Simulation summary

Mo$_7$Au (space group P4/mmm) was studied in r²SCAN, where its average volume per atom equals 16 Å3/atom. NaCd$_2$GaSeS$_3$ (space group Cm) was studied in rVV10 (remark: doubtful: it includes the strain energy of another functional's geometry), where its energy relative to the composition-weighted average of NaCd$_2$GaS$_4$ and NaCd$_2$GaSe$_4$ in their I$\bar{4}$2m forms equals 1.877 meV per atom. Within r²SCAN, TaNbN (space group P$\bar{3}$m1) is found to have a near-Fermi-level density of states (DOS, window half-width ≈ 0.2 eV) of 0.420 states/eV per atom, a direction-averaged ω$_p$ of 5.971 eV, a bare in-plane plasma frequency ω$_p$,ab of 5.547 eV, a c-axis unscreened plasma energy of 6.738 eV, a ρ$_{0λ}$ averaged over transport directions of 9.962 10⁻¹⁶ Ω m² and a (ρλ)_ab of 11.07 10⁻¹⁶ Ω m². Na2InGaS4 (space group I-42m) was studied in TPSSh, where its theoretical smallest valence-to-conduction band gap at the same k-point equals 2.598 eV. Within GGA-PBEsol, In3NAsSb (space group P3m1) (+1% uniaxial strain along [1-100], other dimensions held) is found to have a near-Fermi-level density of states (DOS, window half-width ≈ 0.2 eV) of 0.186 states/eV per atom, a ρ$_{0λ}$ averaged over transport directions of 66.51 10⁻¹⁶ Ω m², a strain energy per atom of 0.531 meV per atom and a σ (uniaxial, tension positive) of 0.714 GPa. Within PBEsol0, BaLuCuSe$_3$ (space group Cmcm) is found to have an average volume per atom of 24 Å3/atom. ordered Zn$_2$Sn$_{0.5}$Si$_{0.5}$O$_4$ (space group I$\bar{4}$) was studied in r²SCAN, where its average volume per atom equals 12 Å3/atom. Within GGA-PBEsol, Ge$_3$Si$_2$C (space group I$\bar{4}$m2) is found to have an elastic-constant Debye temperature T$_D$ of 478.0 K. Within GGA-PBEsol, Y2RuNiZn (space group Imm2) (-2% biaxial strain in the (001) plane) is found to have a near-Fermi-level density of states (DOS, window half-width ≈ 0.2 eV) of 0.617 states/eV per atom, a strain energy per atom of 7.593 meV per atom and a half-trace of the in-plane stress tensor (compression negative) of -3.470 GPa. Within r²SCAN, Ag$_3$PS$_4$ (space group Pmn2$_1$) is found to have an average volume per atom of 21 Å3/atom. As measured, it has a volume of 21.32 Å³/atom (diffraction). ordered Ga$_{0.5}$In$_{0.5}$P (space group C2/m) was studied in r²SCAN, where its E$_{form}$ equals -0.3 eV/atom. Ga$_6$ScAlO$_{12}$ (space group R$\bar{3}$) was studied in BEEF-vdW, where its average volume per atom equals 11 Å3/atom.